{"formula": "trigonal MgSnF6", "sg": "P312", "xc": "vdW-DF2", "remark": "without LO-TO splitting", "highest optical phonon frequency at Γ [cm⁻¹]": 553}
{"formula": "chalcopyrite-type CuPN2", "xc": "DFT (r2SCAN)", "remark": "without LO-TO splitting", "highest optical phonon frequency at Γ [cm⁻¹]": 1016}
{"formula": "3R beta-CuCNS", "case": "[11-20] axis strained by +2%, remaining dimensions unchanged", "xc": "DFT-PBEsol", "remark": "without LO-TO splitting", "highest optical phonon frequency at Γ [cm⁻¹]": 2157, "expt.": "unstrained CuCNS (3-layer polytype, R3m): highest zone-centre phonon 2173 cm⁻¹ (powder, Raman)"}
{"formula": "BiSCl", "sg": "P21/m", "xc": "rVV10", "remark": "without LO-TO splitting", "highest optical phonon frequency at Γ [cm⁻¹]": 254}
{"formula": "orthorhombic InGaB2N4", "sg": "Amm2", "xc": "PET-MAD-S 1.6 (machine-learned potential)", "remark": "without LO-TO splitting", "highest optical phonon frequency at Γ [cm⁻¹]": 962}
{"formula": "tetragonal V4Rh4Ga2BiSb", "sg": "I-4", "xc": "PET-MAD-S 1.6 (machine-learned potential)", "remark": "without LO-TO splitting", "highest optical phonon frequency at Γ [cm⁻¹]": 273}
{"formula": "cubic CdLa3O", "sg": "Pm-3m", "case": "uniaxial [110] strain of +2%", "xc": "PET-MAD-S 1.6 (machine-learned potential)", "remark": "without LO-TO splitting", "highest optical phonon frequency at Γ [cm⁻¹]": 323}
{"formula": "alpha-SrSiO3", "sg": "C2/c", "case": "(100) in-plane biaxial strain of +1.6%", "xc": "DFT-PBEsol", "remark": "without LO-TO splitting", "highest optical phonon frequency at Γ [cm⁻¹]": 1108}